| Crystal | Symmetry | Case | Method | Remark | Result | measured |
|---|---|---|---|---|---|---|
| TaPd$_{2}$Ge$_{3}$ | Pnma | - | r2SCAN | - | density 10.23 g/cm³; energy above competing phases 99 meV/atom; cohesive energy 4.92 eV/atom; states at Fermi level 0.16 per eV per atom | - |
| TiTaFe2 | Fm-3m | double counting: fixed, bands: r2scan, kelvin: 600 | r2SCAN+DMFT at 600 K with a fixed double counting, paramagnetic | - | paramagnet's gap by DMFT 0.0 eV; paramagnet's largest lasting local moment along one axis by DMFT 0.40 μB | - |
| (10$\bar{1}$1) VBN$_{2}$ surface | R3m | - | r2SCAN | may be polar | surface energy 1.7 J/m2 | - |
| Mg3V7Si5O20 | C2/m | - | r2SCAN+U | - | shear modulus 113 GPa; Young's modulus 286 GPa | - |
| CuFe(CO$_{3}$)$_{2}$ | P$\bar{1}$ | - | r2SCAN+U+rVV10 | - | calculated band gap 0.5 eV | - |
| In$_{5}$As$_{4}$P | P$\bar{4}$m2 | - | r2SCAN+rVV10 | - | net moment 0.0 μB/atom | - |
| Mn5CoGe2 | Amm2 | - | r2SCAN | - | density 7.22 g/cm³; energy above competing phases 62 meV/atom; cohesive energy 3.72 eV/atom; states at Fermi level 0.40 per eV per atom | - |
| Ba2BiSbO6 | Fm-3m | - | HSE06 | - | calculated band gap 2.7 eV | - |
| SrO$_{2}$ | Cmmm | - | r2SCAN | - | volume 15 Å³/atom | SrO2 (I4/mmm): volume = 13.76 Å³/atom (diffraction) |
| YTi3N5 | C2/m | - | r2SCAN | - | volume 11 Å³/atom | - |
| TiNb4Te8 | P63/mmc | (10-10) surface | r2SCAN | - | surface energy 0.5 J/m2 | - |
| monoclinic CoTaO4 (cobalt tantalum oxide) | P2_1/c | - | r2SCAN+U+rVV10 | - | energy of formation -2.3 eV/atom | - |